DFT results

Pt₃Fe in #123, uniaxial [100] strain of -0.8% | LDA | volume: 14.0 Å³/atom; vs experiment: unstrained Pt3Fe (Pm-3m): volume = 14.42 Å³/atom (diffraction)